[N12-SX] AlTe (space group Fm3̄m): volume = 23.7 Å3/atom
[PET-OMat-S (machine-learned potential)] NiAgIr₆ (space group P4/mmm): lowest ω_opt(Γ) (< 0 if imaginary) = 77.89 cm^-1
[LDA] CoPdAs (space group Pnma): isotropic aggregate V_S = 2.522 km/s, Debye characteristic temperature from elastic data = 361.1 K
[PET-MAD-S 1.6 (machine-learned potential)] Ta₄Nb₇ (space group P1̄): formation enthalpy = 0.00 eV atom⁻¹
[HSE06] Cu2ZnGeS4 (space group P-42m): theoretical bandgap energy = 1.04 eV; vs measured: Cu2ZnGeS4 (orthorhombic, Pmn21): band gap 2.1 eV
[HSE06] RbNaRhF₆ (space group P312) (remark: doubtful): theoretical bandgap energy = 2.32 eV
[DD-RSH-CAM] C₂H₆Zn (space group P2₁/c), under an applied pressure of 1 GPa: theoretical bandgap energy = 7.01 eV
[LDA] CaAgAs (space group P6̄m2): near-Fermi-level density of states (DOS, window half-width ≈ 0.2 eV) = 0.152 states/eV per atom
[r²SCAN] Li₂NaTaSe₂S₂ (space group Fmm2): volume = 25.0 Å3/atom
[HSE06] Mg₆Cd₂Zn₄Te₃S₉ (space group Pm): theoretical bandgap energy = 1.44 eV
[r²SCAN] RhCu6Pt (space group P-6m2): volume = 12.3 Å3/atom
[PBEsol+D3] rhombohedral S (space group R3̄): theoretical smallest direct gap = 2.356 eV
[PBEsol] Mn₄HgO₅ (space group I4/m), with the lattice vectors of Cd₄HgO₅: near-Fermi-level density of states (DOS, window half-width ≈ 0.2 eV) = 0.438 states/eV per atom, spin polarization P close to the Fermi level = 86.83 %, highest spin magnetic moment among all atomic sites = 4.209 μB
[PET-OMat-S (machine-learned potential)] CrPt₆As (space group P4/mmm): G_VRH = 37.08 GPa, Hill-averaged Young's modulus = 103.7 GPa, elastic stiffness c11 = 214.0 GPa, elastic stiffness c12 = 159.5 GPa, elastic stiffness c13 = 143.0 GPa, elastic stiffness c33 = 207.1 GPa
[HSE06] ScTe (space group P63/mmc), +2% biaxial strain in the (0001) plane, other dimensions held: near-Fermi-level density of states (DOS, window half-width ≈ 0.2 eV) = 0.453 states/eV per atom, E(ε) − E(0) = 8.961 meV/atom, direction-averaged in-plane stress σ_ip (positive for tension) = 2.731 GPa
[r²SCAN] Sn₂Cd₃SeTe₄ (space group Cm): hole eff. mass (directional harmonic avg.) = 0.580 mₑ
[vdW-DF-cx] Pb₂CdO₂I₂ (space group C2/m) (remark: doubtful): electron band mass = 0.39 mₑ
[r2SCAN+D3(BJ)] C₁₀H₁₀Cl₂CdN₆O₂ (space group P1̄), under an applied pressure of 1 GPa: longest Cd bond length in the first coordination shell = 2.594 Å, volumetric strain = -4.586 %
[PBE0] Sr₂MgMoO₆ (space group P1̄): theoretical bandgap energy = 4.33 eV; vs measured: optical gap 2.7 eV (at room temperature, from the onset of optical absorption)
[PBEsol] Fe12Ga2SiGe (space group I4/mmm), no spin: near-Fermi-level density of states (DOS, window half-width ≈ 0.4 eV) = 1.786 states/eV per atom, energy difference E − E(FM start) = 218.3 meV per Fe atom
[rev-vdW-DF2] Nb₂TiMoSe₈ (space group Pmm2): volume = 21.5 Å3/atom
[MACE-MPA-0 (machine-learned potential)] CoNiSi4 (space group Pmmn), +3% biaxial strain in the (100) plane: E(ε) − E(0) = 19.46 meV/atom, direction-averaged in-plane stress σ_ip (positive for tension) = 7.284 GPa
[HSE06+D3] Xe (space group Im3̄m), under an applied pressure of 4 GPa: theoretical bandgap energy = 7.62 eV; vs measured: Xe (solid, Fm-3m) at ambient pressure: band gap 9.32 eV (4.2 K, exciton absorption series limit)
[PBEsol] Ru5Pt2Si2Ge2 (space group P3m1), at 10 GPa: volume = 13.9 Å3/atom